LDA run on PtGe2 (Pnnm) finished: V/N = 17.0 Å³ per atom; vs measured: volume = 17.39 Å³/atom (diffraction)
HSE run on TiRhAs (P-62m) finished: electronic density of states near the Fermi level (within about 0.2 eV) = 0.362 states/eV per atom
HSE run on CaF2 (Fm-3m), under uniaxial strain of -2% in the [110] direction finished: computed VBM–CBM gap = 9.48 eV; vs measured: unstrained CaF2 (Fm-3m): band gap = 12.2 eV
GGA-PBEsol run on Ca3Pd2 (Immm), on the lattice of Ca3Ag2 finished: electronic density of states near the Fermi level (within about 0.2 eV) = 0.543 states/eV per atom, ħω_p (directional average) = 3.821 eV, directionally averaged resistivity–mean free path product = 18.81 10⁻¹⁶ Ω m²
LDA run on B2 PdAl (Pm-3m) finished: V/N = 13.8 Å³ per atom
r2SCAN+D4 run on CuC4N2H4Cl2 (C2/m), at 1.5 GPa finished: V/N = 10.7 Å³ per atom; vs measured: CuC4N2H4Cl2 (C2/m) at ambient pressure: volume = 11.75 Å³/atom (295 K, diffraction)
optB86b-vdW run on MgSc2C (R-3m) finished: V/N = 19.0 Å³ per atom
MACE-MPA-0 (machine-learned potential) run on BaAg2SiSTe3 (Cm) finished: V/N = 30.9 Å³ per atom
MS1 run on chalcopyrite MgGeP2, shear strain of +0.75% between the [100] and [001] directions finished: strain energy per atom = 0.202 meV/atom, shear stress σs = 0.420 GPa
HSE run on CsCdYF6 (P312) finished: electron effective mass m* = 0.63 m₀
rVV10 run on Al2Cl2I3Br (P1) finished: electron effective mass m* = 0.84 m₀
N12-SX run on BaCaSe2 (R-3m) finished: computed VBM–CBM gap = 2.81 eV
r2SCAN+D3(BJ) run on KHBr2 (I4/mcm) finished: softest optical mode frequency at q = 0 (negative if unstable) = 38.60 1/cm, mean clamped-ion dielectric constant = 2.846, zero-frequency electronic refractive index (directional average) = 1.687, ne − no = -0.184
optB86b-vdW run on CuAl5 (C2/m) finished: V/N = 15.5 Å³ per atom
HSE run on CuBS2 (I-42d), +2% biaxial strain in the (110) plane finished: computed Eg^dir = 2.902 eV; vs measured: unstrained CuBS2 (I-42d): band gap = 3.61 eV (powder, UV-Vis diffuse reflectance)
GGA-PBEsol run on WRh2 (Immm), constrained to the WCo2 lattice finished: ⟨dNN⟩ = 2.544 Å, mean Rh-site bond distance (CN = 12) = 2.560 Å
GGA-PBEsol run on Fe3CuNi2Ge2 (Fmmm) finished: V/N = 11.4 Å³ per atom
r²SCAN run on Cu4SiGeS4Te2 (Cm) finished: electron effective mass m* = 0.32 m₀
GGA-PBEsol run on LiZrRuBi (F-43m) finished: harmonic average of the effective mass of holes over crystal directions = 0.634 m₀, Hill-averaged shear modulus GH = 58.48 GPa, polycrystalline Young's modulus (Hill) = 152.9 GPa, C11 = 189.4 GPa, C12 = 103.8 GPa
GGA-PBEsol run on Ta2WSiC4 (P3m1) finished: V/N = 12.7 Å³ per atom
PET-OMAD-S (machine-learned potential) run on TiSi4C5 (I-4m2) finished: bulk modulus B0 = 200 GPa
TM run on CaZn2GaSi (I4mm) finished: electronic density of states near the Fermi level (within about 0.2 eV) = 0.200 states/eV per atom
GGA-PBEsol run on TlLiCa3O4 (Cm) finished: electron effective mass m* = 0.83 m₀
optB88-vdW run on YBiO2F2 (P-4m2) finished: formation energy = -3.09 eV/atom
r²SCAN run on Na2PbI4 (Cmmm), biaxial ε∥ = -1.2%, (001) plane (remark: without LO-TO splitting) finished: maximum zone-center phonon frequency (no LO-TO splitting) = 155 1/cm
HSE run on La3In2Ga (P-3m1), -0.75% uniaxial strain along [11-20] finished: electronic density of states near the Fermi level (within about 0.2 eV) = 0.334 states/eV per atom, strain energy per atom = 0.347 meV/atom, tension-positive uniaxial stress = -0.535 GPa
r²SCAN run on IrGe (P63/mmc) finished: formation energy = -0.30 eV/atom; vs measured: IrGe (Pnma): formation enthalpy = -66.21 kJ/mol, or -0.3431 eV/atom (direct synthesis calorimetry)
GGA-PBEsol run on Al2PAs (P3m1), biaxial ε∥ = -1.2%, (0001) plane (remark: without LO-TO splitting) finished: maximum zone-center phonon frequency (no LO-TO splitting) = 423 1/cm
HSE06+D3 run on rhombohedral YOCl finished: computed VBM–CBM gap = 5.85 eV
r²SCAN run on Ag2HgGeSSe3 (Cm), biaxial ε∥ = -0.5%, (001) plane finished: V/N = 25.5 Å³ per atom
PET-MAD-S 1.6 (machine-learned potential) run on alpha-SnS (Pnma), -1.5% uniaxial strain along [010] finished: V/N = 25.3 Å³ per atom; vs measured: unstrained SnS (Pnma): volume = 24.54 Å³/atom (diffraction)
PBEsol+DMFT run on FeCd2Ag (P4/mmm), biaxial ε∥ = +2%, (001) plane finished: computed VBM–CBM gap = 0.00 eV